Computed values

compound  symmetry  case  experiment  theory  remark  result
Zn7MgO8  Amm2  neutral vacant Zn site (site 2 of 4), 32-atom supercell  -  r²SCAN  -  mean outward shift of the defect site's first shell of neighbours 0.190 Å; largest shift of a host atom 0.227 Å
Cd4P6ICl  C2  -  -  revPBE  -  formation energy -0.31 eV/atom
MoAlB MAB phase  Cmcm  -  formation enthalpy = -132 kJ/mol (layered orthorhombic MoAlB, ceramic, 298 K, thermal analysis and calorimetry with literature data for MoB and Al)  vdW-DF  doubtful: it includes the strain energy of another functional's geometry  formation energy -0.37 eV/atom
Pt3SSe5  P3m1  Sb incorporated on the S sublattice, 1 out of 4  -  PBE+D3(BJ)  -  substitution energy 0.05 eV
Mg3SSe2  P-3m1  (10-10) facet, 6.6 Å thin film  -  HSE06@PBE  -  calculated smallest direct gap 1.783 eV
In2AsSb  P3m1  (11-20) facet, 6.8 Å thin film  -  LDA  -  ionization potential 5.21 eV
WMoPb2O8  I-4  neutral vacant Pb site (site 2 of 2), 24-site supercell, all Δμ = 0 relative to the elemental phases  -  PBEsol  -  formation energy 4.97 eV
Mo2S3Se  P3m1  Bi incorporated on the Se sublattice, 1 out of 4  -  PBE+D3(BJ)  doubtful: the moment doesn't fit the electron count, so bands are partly filled on this k-mesh  net spin moment of the cell 0.559 μB; largest spin moment on one atom 0.072 μB